First-principles data

AlB3As4 (P-43m), -1.5% biaxial strain in the (001) plane by GFN1-xTB (tight binding) -> E(ε) − E(0) 4.858 meV per atom, mean in-plane normal stress in the tension-positive convention -3.507 GPa
GaAlBAs3 (C222_1) by HSE06@PBE -> computed minimum vertical band gap 1.806 eV
ZrPt2SnS8 (P2) by rev-vdW-DF2 -> hole effective mass (harmonic mean over directions) 1.026 m_e
Ag6TiMn2F18 (P-3m1) by r2SCAN -> largest atomic spin magnetic moment 3.020 μ_B
LiPtAgGa (F-43m) by PBEsol -> cell volume per atom 15 Å³/atom
TaWC2 (P4/mmm), biaxially strained by +1.5% in the (001) plane by PBE -> density of states within about 0.2 eV of the Fermi energy 0.409 states/eV per atom, mean Fermi speed 8.178 10⁵ m/s
Bi2RuFeO6 (R3), uniaxially strained by -1.6% along [0001] by r2SCAN -> cell parameter a 5.647 angstrom, c-axis lattice parameter 13.50 angstrom, crystal density 8.967 g/cm³, mean nearest-neighbour distance 2.081 angstrom, minimum distance from Fe to its nearest neighbors 1.976 angstrom, longest Fe–X distance (X = first-shell neighbor) 2.111 angstrom
CuAlCl4 (Cmmm) by PET-OMat-S (machine-learned potential) (remark: doubtful: it relaxed to a cell whose proportions differ from the given one's by over 8%) -> cell volume per atom 23 Å³/atom; vs experiment: CuAlCl4 (Pna21): volume = 25.06 Å³/atom (293 K, diffraction)
Hf2W5N7 (C2/m) by PET-OMAD-S (machine-learned potential) -> bulk modulus 305 GPa
ordered Ge0.375Si0.625 (Amm2), uniaxial [010] strain of -2.4%, laterally clamped by HSE06@PBE -> computed bandgap energy 0.8 eV
MgZnTe2 (P3m1), +0.8% biaxial strain in the (0001) plane by HSE03 -> computed bandgap energy 2.0 eV
3C-SiC (F-43m), -3% biaxial strain in the (111) plane by PBE -> computed bandgap energy 1.2 eV; vs experiment: unstrained SiC (β, sphalerite, F-43m): band gap = 2.3 eV (298 K)
CaSnPbCl6 (P312) by PBE -> conduction-band effective mass 0.63 m_e
SrMg (Pm-3m), at 2 GPa by PBE -> cell volume per atom 34 Å³/atom
ordered Mg0.25Zn0.75O (P3m1), uniaxially strained by -1% along [0001] by PBEsol -> cell parameter a 3.262 angstrom, c-axis lattice parameter 10.26 angstrom, crystal density 4.996 g/cm³, mean nearest-neighbour distance 1.972 angstrom, minimum distance from Mg to its nearest neighbors 1.962 angstrom, longest Mg–X distance (X = first-shell neighbor) 1.982 angstrom
Li2MgMn3O8 (R-3m) by PBE -> computed bandgap energy 1.0 eV